{"formula": "Co6GeSi", "sg": "P4/mmm", "xc": "PET-OMat-S (machine-learned potential)", "volume [Å³ per atom]": 11.0}
{"formula": "B3PAs2", "sg": "Imm2", "xc": "GFN1-xTB (tight binding)", "volume [Å³ per atom]": 12.7}
{"formula": "Al3P2Sb", "sg": "P3m1", "xc": "r2SCAN+D3(BJ)", "volume [Å³ per atom]": 22.9}
{"formula": "In4TeSeS2", "sg": "Pm", "case": "-0.75% biaxial strain in the (001) plane", "xc": "DFT (PBEsol)", "volume [Å³ per atom]": 25.7}
{"formula": "ScAl3O6 (scandium aluminum oxide)", "sg": "R3", "case": "+1.2% [0001] uniaxial strain", "xc": "MACE-MPA-0 (machine-learned potential)", "volume [Å³ per atom]": 9.5}
{"formula": "K3Na2Br5 (potassium sodium bromide)", "sg": "I4/mmm", "xc": "PET-MAD-S 1.6 (machine-learned potential)", "volume [Å³ per atom]": 32.4}
{"formula": "diamond cubic Si", "sg": "Fd-3m", "xc": "SCC-DFTB (tight binding)", "volume [Å³ per atom]": 20.3, "expt.": "volume = 20.02 Å³/atom (diffraction)"}
{"formula": "ZnFeNiO4 (zinc iron nickel oxide)", "sg": "Imma", "case": "biaxial ε_∥ = +0.5%, (100) plane", "xc": "CHGNet 0.3.0 (machine-learned potential)", "volume [Å³ per atom]": 10.7}
{"formula": "LiVF3 (lithium vanadium fluoride)", "sg": "R-3", "xc": "DFT (PBEsol)", "volume [Å³ per atom]": 10.1}
{"formula": "Sc-Cu compound ScCu2", "sg": "I4/mmm", "case": "pressurized to 2.5 GPa", "xc": "DFT (PBEsol)", "volume [Å³ per atom]": 14.3}
{"formula": "Ga3AlO6 (gallium aluminum oxide)", "sg": "Cm", "case": "biaxial ε_∥ = -0.5%, (010) plane", "xc": "MACE-MPA-0+D3(BJ) (machine-learned potential)", "volume [Å³ per atom]": 10.3}
{"formula": "cubic Ba2BiTaO6", "xc": "BLYP", "volume [Å³ per atom]": 17.1}
{"formula": "TiNb2MoN4 (titanium niobium molybdenum nitride)", "sg": "P3m1", "case": "biaxial ε_∥ = -1%, (11-20) plane", "xc": "PET-MAD-S 1.6 (machine-learned potential)", "volume [Å³ per atom]": 10.2}
{"formula": "ZrTiNbN3", "sg": "I4mm", "case": "-1% biaxial strain in the (001) plane", "xc": "DFT (PBE)", "volume [Å³ per atom]": 10.8}
{"formula": "LuTiAl2O6", "sg": "P4/mmm", "xc": "SevenNet-0 (machine-learned potential)", "volume [Å³ per atom]": 9.6}
{"formula": "Mo7CrN8 (molybdenum chromium nitride)", "sg": "Cm", "xc": "DFT (PBE)", "volume [Å³ per atom]": 9.9}
{"formula": "Mg2BiNbN4 (magnesium bismuth niobium nitride)", "sg": "I-4m2", "xc": "DFT (PBEsol)", "volume [Å³ per atom]": 11.9}
{"formula": "KLaSnTiO6", "sg": "F-43m", "xc": "LAK", "volume [Å³ per atom]": 12.9}
{"formula": "matlockite-type BaFI", "xc": "CHGNet 0.3.0 (machine-learned potential)", "volume [Å³ per atom]": 30.7, "expt.": "volume = 28.74 Å³/atom (diffraction)"}
{"formula": "Co-Pd compound CoPd", "sg": "P-6m2", "xc": "MACE-MPA-0 (machine-learned potential)", "volume [Å³ per atom]": 13.4}
{"formula": "W2SSe3", "sg": "P3m1", "xc": "DFT-LDA", "volume [Å³ per atom]": 19.0}
{"formula": "ScCu2InO4", "sg": "C2/m", "case": "-3% biaxial strain in the (001) plane", "xc": "DFT-LDA", "volume [Å³ per atom]": 12.4}
{"formula": "In2GaAlO6 (indium gallium aluminum oxide)", "sg": "Cm", "xc": "MACE-MPA-0 (machine-learned potential)", "volume [Å³ per atom]": 12.0}
{"formula": "Zr-Al compound ZrAl", "sg": "P4/mmm", "case": "-1.6% [001] uniaxial strain", "xc": "r2SCAN meta-GGA", "volume [Å³ per atom]": 19.1}
{"formula": "Tl2Ge2Cl3Br3", "sg": "P-4m2", "xc": "PET-OMAD-S (machine-learned potential)", "volume [Å³ per atom]": 29.1}
{"formula": "HfTiO4 (hafnium titanium oxide)", "sg": "I4_1md", "case": "biaxial ε_∥ = +0.75%, (001) plane", "xc": "TPSS", "volume [Å³ per atom]": 11.7}
{"formula": "RuW2NbO8 (ruthenium tungsten niobium oxide)", "sg": "Cmmm", "case": "pressurized to 12 GPa", "xc": "DFT (PBE)", "volume [Å³ per atom]": 10.9}
{"formula": "Ag5CuSn2", "sg": "Pm", "case": "+1% uniaxial strain along [001]", "xc": "MACE-MPA-0 (machine-learned potential)", "volume [Å³ per atom]": 18.7}
{"formula": "Ta4Nb2N3", "sg": "Cm", "case": "-1% biaxial strain in the (001) plane", "xc": "DFT (PBEsol)", "volume [Å³ per atom]": 13.0}
{"formula": "Sc3GaGe (scandium gallium germanide)", "sg": "Pm-3m", "xc": "r2SCAN meta-GGA", "volume [Å³ per atom]": 25.0}
{"formula": "Y-Sc-Ni-Ga compound YScNi2Ga10", "sg": "Pmmm", "xc": "PET-OMat-S (machine-learned potential)", "volume [Å³ per atom]": 17.1}
{"formula": "Li-Ca-Ga compound LiCa2Ga", "sg": "Fm-3m", "xc": "DFT (PBEsol)", "volume [Å³ per atom]": 25.5}